Computed values

Formula & System & experimental value & Method & Volume [Å³ per atom] \\
\hline
zincblende ZnS & (001) biaxial strain, ε = -1.5% & unstrained ZnS (F-43m): volume 19.09 Å³/atom (diffraction) & DFT (PBEsol) & 18.9 \\